{"formula": "2H-WSe₂", "xc": "LDA", "theoretical E_g (direct) [eV]": 1.470, "experimental value": "smallest direct gap = 1.69 eV (0 K, reflectance of the A exciton)"}
{"formula": "Zr₃SnN", "sg": "Cmcm", "xc": "r²SCAN", "volume per atom [Å^3/atom]": 18.4}
{"formula": "GdH3", "sg": "P63/mmc", "case": "-2% biaxial strain in the (0001) plane", "xc": "mBEEF", "magnetic moment per atom [μB per atom]": 1.75}
{"formula": "Ti₂Pt₃S₃Se₇", "sg": "P3m1", "case": "shear strain of +1.8% between the [112̄0] and [11̄00] directions", "xc": "r2SCAN+D3(BJ)", "mean density of states in a window of roughly ±0.4 eV centred on E_F [states/eV per atom]": 0.221, "ΔE vs. the undeformed cell [meV atom⁻¹]": 1.115, "shear stress σ_s [GPa]": 0.955}